{"compound": "BO6V3", "space_group": "Pnma", "method": "r²SCAN+U", "G [GPa]": 102, "Young's modulus (Y) [GPa]": 262}
{"compound": "FMoNaO3", "space_group": "P21/m", "method": "the RPA on the volume (on PBEsol's orbitals)", "V0 (RPA) [Å3/atom]": 13.47}
{"compound": "Ag2Al5", "space_group": "R-3m", "method": "r²SCAN", "G [GPa]": 34, "Young's modulus (Y) [GPa]": 91}
{"compound": "HgMgP4Sn2", "space_group": "I-4", "method": "r²SCAN", "optical dielectric constant calculated with r2SCAN": 10.59}
{"compound": "S3Sr2Zn", "space_group": "Pnma", "method": "r²SCAN+rVV10", "mass density [g/cm^3]": 4.00, "decomposition energy (negative if stable) [meV/atom]": 28, "crystal binding energy relative to isolated atoms [eV per atom]": 4.42}
{"compound": "InMn6Sn5Tm", "space_group": "P-6m2", "method": "r²SCAN", "remark": "4f moments left out", "magnetization M [Bohr magnetons per atom]": 0.0}
{"compound": "Ti5NbC3", "space_group": "C2/m", "method": "r²SCAN", "G [GPa]": 119, "Young's modulus (Y) [GPa]": 298}
{"compound": "Sr2CuFeSn2O6", "space_group": "Pnc2", "method": "r²SCAN+U", "formation energy from the elements [eV per atom]": -2.0}
{"compound": "AsBa4OSb", "space_group": "I4mm", "method": "HSE", "calculated E_gap [eV]": 1.2}
{"compound": "σ-nickel(II) pyrophosphate", "method": "r²SCAN+U+rVV10", "volume per atom [Å3/atom]": 10, "expt.": "volume 10.71 Å³/atom (diffraction)"}
{"compound": "Te2O5 (ditellurium pentoxide)", "space_group": "P21", "method": "r²SCAN+rVV10", "volume per atom [Å3/atom]": 14, "expt.": "volume 13.85 Å³/atom (diffraction)"}
{"compound": "Sr2La2CoW2O12", "space_group": "R-3m", "method": "r²SCAN+U", "mass density [g/cm^3]": 7.37, "decomposition energy (negative if stable) [meV/atom]": 37}
{"compound": "LiBeAs", "space_group": "P4/nmm", "method": "r²SCAN", "bulk elastic modulus [GPa]": 57}
{"compound": "Co3Mn4", "space_group": "I4/mmm", "method": "r²SCAN", "magnetization M [Bohr magnetons per atom]": 0.0}
{"compound": "BaMgNa2O8P2", "space_group": "P-3", "method": "the RPA on formation and cohesion (on r²SCAN's orbitals)", "E_coh (RPA) [eV per atom]": 5.09, "RPA formation energy [eV per atom]": -2.84}
{"compound": "Li2MgO4Zr", "space_group": "I-4m2", "method": "r²SCAN", "mass density [g/cm^3]": 4.05, "decomposition energy (negative if stable) [meV/atom]": 15, "crystal binding energy relative to isolated atoms [eV per atom]": 5.69}